{"formula": "CdGa4Sb4Te", "sg": "R3m", "experimental value": "CdGa4Sb4Te (alloy, F-43m): band gap = 0.8 eV (300 K, handbook value)", "xc": "HSE06+D3", "calculated energy band gap [eV]": 0.94}
{"formula": "tetragonal MnPd2", "sg": "I4/mmm, #139", "xc": "r2SCAN", "total magnetic moment per atom [μB/atom]": 0.00}